First-principles data

At the r2SCAN level, Zr3TiS8 in R-3m (at 1 GPa) shows a computed bandgap of 0.60 eV.

At the rev-vdW-DF2 level, monoclinic PbS2O8 in C2/m shows a computed bandgap of 0.91 eV.

At the SevenNet-l3i5 (machine-learned potential) level, SmScSi in I4/mmm (+2.4% biaxial strain in the (100) plane) shows a mean atomic volume of 24.2 A^3/atom. Experimentally, unstrained SmScSi (I4/mmm) has a volume of 23.48 Å³/atom (diffraction).

According to r2SCAN+SOC, trigonal PtNiO4 in P-3m1 has a hole conductivity effective mass (directional harmonic mean) of 2.718 m_0.

At the r2SCAN level, Ti4TaCrC4 in P3m1 shows a magnetization M of 0.24 μB/atom.

According to LDA, monoclinic MnTa2Se4 in C2/m (↑↑↓ spin order) has a magnetization M of 0.22 μB/atom.

At the LDA level, trigonal Mg3Be3SeTe5 in P3m1 (remark: doubtful: it includes the strain energy of another functional's geometry) shows an enthalpy of formation of -0.60 eV/atom.

At the r2SCAN level, B2 MnPd in Pm-3m (remark: not the ground state) shows a mean atomic volume of 15.1 A^3/atom. In experiments on it, the volume is 15.63 Å³/atom (diffraction).

According to HSE06, PdCu2Al3 in P4/mmm (-1.6% biaxial strain in the (001) plane) has a density of states within about 0.2 eV of the Fermi energy of 0.154 states/eV per atom.

At the PET-MAD-S 1.6 (machine-learned potential) level, Cs2K2HgSb2 in R-3m shows a C11 of 16.28 GPa, a C12 of 7.26 GPa, a C13 of 6.50 GPa, a C33 of 26.49 GPa and a C44 of 0.54 GPa.

According to PBEsol, RbKHgSb in P-6m2 has a mean atomic volume of 37.2 A^3/atom.

According to BEEF-vdW, Pt10SnPb in Pmmm has a mean atomic volume of 17.0 A^3/atom.

At the LDA level, tetragonal SnHgK2Se4 in I-42m shows a hole conductivity effective mass (directional harmonic mean) of 0.835 m_0, a G_Hill of 16.01 GPa, an E_VRH of 40.44 GPa, a C11 of 48.74 GPa and a C12 of 17.21 GPa.

At the r2SCAN level, orthorhombic PdGeS in Pca2_1 (+1.5% (010) biaxial strain) shows a computed direct gap Eg,dir of 0.571 eV.

According to r2SCAN, monoclinic InSc6YN8 in C2/m ((001) biaxial strain, ε∥ = +3%, ε⊥ = 0) has a hole conductivity effective mass (directional harmonic mean) of 0.427 m_0 and a ⟨σ∥⟩ (tension positive) of 12.52 GPa.

According to r2SCAN, tetragonal HfCdCu2Se4 in I-42m (+0.5% uniaxial deformation along [001]) has a computed bandgap of 1.21 eV.